Simulation summary

C2 Si1 Ta1 in P6₃mc, hexagonal, Cr at the Ta position, 1 of 8 replaced by DFT-PBEsol → mean density of states in a window of roughly ±0.4 eV centred on EF 0.354 states/eV per atom, spin polarization near EF 5.61 %, net magnetic moment of the simulation cell (spin only) 2.133 μB, maximum site-projected spin moment 1.962 μB
O3 Ru1 Sr1 in I4/mcm, tetragonal by DFT (LDA) → mean density of states in a window of roughly ±0.4 eV centred on EF 0.674 states/eV per atom, spin polarization near EF -9.37 %, maximum site-projected spin moment 0.711 μB; vs experimental value: O3 Ru1 Sr1 (Pnma): ordered moment 1.4 μB (for Ru, neutron powder diffraction)
rocksalt TiN, Ta at the Ti position, 1 of 16 replaced by DFT-PBEsol → mean density of states in a window of roughly ±0.4 eV centred on EF 0.411 states/eV per atom
Ag2 Al5 in R-3m, rhombohedral, Cd at the Al position (site 1 of 3), 5% Cd doping by DFT-PBEsol (remark: doubtful) → mean density of states in a window of roughly ±0.4 eV centred on EF 0.329 states/eV per atom
As1 Br1 Cd2 in P3m1, trigonal by DFT-PBEsol → mean density of states in a window of roughly ±0.4 eV centred on EF 0.145 states/eV per atom
Pt1 S2 Se2 Sn1 in P-3m1, trigonal, neutral S vacancy defect, 24-atom supercell by PBE+D3(BJ) (remark: doubtful: the average over energy may be far from the value at the Fermi level itself, and can even change the other way) → mean density of states in a window of roughly ±0.4 eV centred on EF 0.143 states/eV per atom
PbSi3C3Sn in Pm by DFT (LDA) → mean density of states in a window of roughly ±0.4 eV centred on EF 0.244 states/eV per atom
C1 N2 Nb1 Ta2 in Amm2, orthorhombic, Zr at the Ta position, 12.5% Zr doping by DFT-PBEsol → mean density of states in a window of roughly ±0.4 eV centred on EF 0.289 states/eV per atom